Calculated properties

Within r²SCAN, CdZn3S3Te in Cm, No. 8 (-1.5% uniaxial deformation along [100]) is found to have a min. optical phonon freq. at Γ (imag. as negative) of 29.56 1/cm.
Within PET-OMAD-S (machine-learned potential), Ta2Mo2CN in Pm, No. 6 is found to have a ΔEf of -0.55 eV atom⁻¹.
Within GGA-PBEsol, TiRhCu2 in I4/mmm is found to have an electron-phonon resistivity at 300 K of 17.9 uOhm cm.
La6SnSiC2 in Fm-3m, No. 225 was studied in HISS, where its incompressibility equals 70 GPa.
In2Ga2PSbN2 in Pm, No. 6 was studied in r²SCAN, where its volume per atom equals 19.3 A^3/atom.
WNb2Rh3 in P4/mmm was studied in v2-sregTM, where its average DOS within approximately ±0.2 eV of the Fermi level equals 0.780 states/eV per atom.
Ba2LaTaO6 in C2/m was studied in r²SCAN, where its min. optical phonon freq. at Γ (imag. as negative) equals 62.22 1/cm, its average high-frequency dielectric constant equals 4.312 and its direction-averaged n(0) equals 2.077.
Within GGA-PBEsol, Ba2Al3Ag in R-3m, No. 166 is found to have an average DOS within approximately ±0.2 eV of the Fermi level of 0.537 states/eV per atom, an isotropic shear modulus μ (Hill approximation) of 30.46 GPa, a VRH-averaged elastic modulus E of 75.19 GPa, an elastic constant C11 of 89.11 GPa, an elastic constant C12 of 24.92 GPa and an elastic constant C13 of 28.10 GPa.
Mn2CoGa in P4mm was studied in r²SCAN (remark: doubtful: a reported test of magnetic order or of stability may not show what is said of it), where its net spin moment equals 1.97 μB/atom. In experiments on Mn2CoGa (F-43m), the saturation moment per atom is 0.495 μB (polycrystal, 5 K, SQUID).
Within LDA, trigonal Se in P3121 (+3% biaxial strain in the (0001) plane) (remark: doubtful: it relaxed to a cell whose proportions differ from the given one's by over 8%) is found to have a volume per atom of 23.8 A^3/atom. Experimentally, unstrained Se (P3121) has a volume of 27.26 Å³/atom (diffraction).
Within GGA-PBEsol, Hf3ZrMo2N6 in P-6m2, No. 187 is found to have a ΔEf of -1.27 eV atom⁻¹.
AgZn2AlS4 in I-42m, No. 121 was studied in PET-MAD-S 1.6+D3(BJ) (machine-learned potential), where its ΔEf equals -1.00 eV atom⁻¹.